DFT results

SrSiH₆ (space group R3̄m) by G₀W₀@r2SCAN (with r2SCAN's spin-orbit coupling added) → theoretical min. direct gap (G0W0, incl. SOC) 5.17 eV, theoretical offset of the smallest direct gap above the band gap in G0W0 with SOC 0.98 eV
B2 MgHg by r2SCAN, for the best-conducting or the mean polarisation → ħω_p of the lowest plasmon (most conductive polarisation or polarisation average) 9.12 eV
KAcS2 (space group Fd-3m) by r2SCAN+rVV10 → E_form -2.19 eV/atom
delta′-Ti₂N by r2SCAN → volume 12.6 Å^3/atom; vs measured: volume 12.58 Å³/atom (diffraction)
BaPbGa₄O₈ (space group Imm2) by r2SCAN → electron effective mass 1.86 m_e
TeO2 (space group Pna21) by r2SCAN → ion-clamped dielectric constant (r²SCAN) 4.77; vs measured: TeO2 (alpha, tetragonal paratellurite, P41212): electronic permittivity 5.38 (single crystal, along c, 300 K, FT-IR reflectance)
K2Sb3 (space group Fmmm) by r2SCAN+rVV10 → E_form -0.44 eV/atom
CaHgSn₂O₆ (space group Pmn2₁), temperature: 300 by Boltzmann equation in PET-MAD, on a structure that the potential relaxed and DFT didn't → average lattice thermal conductivity at 300 K from the Boltzmann transport equation with a machine-learned potential 2.69 W m⁻¹ K⁻¹, κL along the highest-κL direction (BTE, MLIP, 300 K) 3.33 W m⁻¹ K⁻¹, lowest principal lattice thermal conductivity (LTC) at 300 K from a phonon BTE calculation with a machine learning potential (MLP) 2.17 W m⁻¹ K⁻¹, κL,max/κL,min at 300 K (MLIP, BTE) 1.53, Tr(κL)/3 of the isotope-pure crystal at 300 K from the phonon Boltzmann equation with an ML interatomic potential 2.70 W m⁻¹ K⁻¹, average phonon linewidth-to-frequency ratio at 300 K from the Boltzmann transport equation with a machine-learned interatomic potential 2.8 %
LuSbO₄ (space group C2/c) by HSE06 → theoretical band-gap energy 3.95 eV
RbB₃O₅ (space group C2) by r2SCAN (remark: without LO-TO splitting) → highest Γ-point phonon frequency 1409 1/cm
K4NaAlS4 (space group I222) by r2SCAN → electron effective mass 0.37 m_e
MgBe₂F₆ (space group C2) by r2SCAN (remark: without LO-TO splitting) → highest Γ-point phonon frequency 868 1/cm
Hf2ZnH2 (space group I4/mmm) by PBEsol → ω_log 13.2 meV, electron–phonon coupling constant times mean square phonon energy 335 meV²
WMo₃Te₆Se₂ (space group P6̄m2) by r2SCAN+D4 → effective hole mass mh* along the direction of smallest mass 0.81 m_e, energy separation between the highest and second-highest valence bands at the VBM k-point 0.08 eV, average in-plane me* 0.31 m_e
LaBiHI₂ (space group P3̄m1) by r2SCAN → crystal density 5.94 g/cm³, cohesive energy per atom 3.40 eV/atom
Tb2Pd6P (space group Fm-3m) by r2SCAN (remark: 4f moments left out) → net magnetic moment μ 0.00 Bohr magnetons per atom
K₂Hg(SO₃)₂ (space group R3̄m) by r2SCAN → net magnetic moment μ 0.00 Bohr magnetons per atom
CaNi₅ (space group P6/mmm) by r2SCAN → maximum local magnetic moment 0.62 μB, saturation magnetisation μ_0M_s 0.37 T, spin polarization ratio at the Fermi energy (absolute value) 69 %, energy by which FM order is favored over the best competing order 30 meV per magnetic atom
MgSb₂Se₄ (space group Fd3̄m) by r2SCAN+rVV10, averaged at 300 K → average hole effective mass 0.65 m_e
BaCo2P2 (space group I4/mmm) by r2SCAN (remark: the magnetic order is undecided) → maximum local magnetic moment 0.55 μB, saturation magnetisation μ_0M_s 0.13 T, spin polarization ratio at the Fermi energy (absolute value) 41 %, energy by which FM order is favored over the best competing order 0.0 meV per magnetic atom
BaCa2PN (space group Cc) by PBEsol → E_form -0.97 eV/atom
Ti₂TaSi (space group I4̄) by r2SCAN → current spin polarization (I_maj − I_min)/(I_maj + I_min) 0.0 %, lowest intraband plasma frequency over all polarization directions 1.14 eV, maximum plasma frequency over all directions 1.39 eV, resistivity × mean free path (ρλ) 55.8 10⁻¹⁶ Ω m², ρλ along the best axis 44.3 10⁻¹⁶ Ω m², ρ0λ along the worst transport axis 64.1 10⁻¹⁶ Ω m²
NaLiNiH₅ (space group Pmmm) by r2SCAN → volume 9.1 Å^3/atom
AgTmGe2S4 (space group Pm) by r2SCAN+rVV10 → volume 20.6 Å^3/atom
Mg₂TaN₃ (space group Cc) by r2SCAN → net magnetic moment μ 0.00 Bohr magnetons per atom
Sc3AuHg2N2 (space group P-3m1) by r2SCAN+rVV10 → width of the photon-energy interval showing hyperbolic behaviour 0.09 eV, C* 2, color coordinate L* 78, a* value 2, b* color value (+ yellow, − blue) 1, minimum plasma frequency over polarization directions 1.52 eV
Nd4Cu3Sb4As4 (space group P-42m) by r2SCAN (remark: 4f moments left out) → net magnetic moment μ 0.00 Bohr magnetons per atom
Hg₃SiSe₂F₆ (space group P3̄m1) by HSE06 → theoretical smallest direct band-gap energy Eg,dir 4.33 eV
KHSe (space group R3m) by at 0 K, r2SCAN+rVV10 → largest linear electro-optic coefficient at constant strain 2.38 pm/V, clamped (n³r)_max 12.6 pm/V, maximum clamped EO figure of merit n³r/εr (εr in the field direction) 2.45 pm/V
Be(N₃)Cl (space group P1), spin-unpolarized by r2SCAN+rVV10 → E_form -0.45 eV/atom
Tl3Ag2BiTe4 (space group C2/m) by r2SCAN → high-frequency dielectric constant 16.65
AcAsS (space group P21/m) by r2SCAN+D4 → volume 26.1 Å^3/atom